At the GGA-PBEsol level, PtMn₃ (space group P4̄m2) ((100) in-plane biaxial strain of +4.5%) shows a density of states within about 0.4 eV of the Fermi energy of 0.961 states/eV per atom, a largest local magnetic moment (spin contribution) of 2.988 μB, an E_strain of 18.87 meV per atom and an average in-plane stress (σxx + σyy)/2 (tensile > 0) of 4.920 GPa. As measured, unstrained PtMn3 (Pm-3m) has an ordered moment of 3 μB (for Mn, 77 K, neutron powder diffraction).